Benchmark for EuB4O7 (Pmn21)

Volume: calculated: PBE+U 8.67 Å³/atom; r²SCAN 8.39 Å³/atom | lab: 8.41 Å³/atom (diffraction)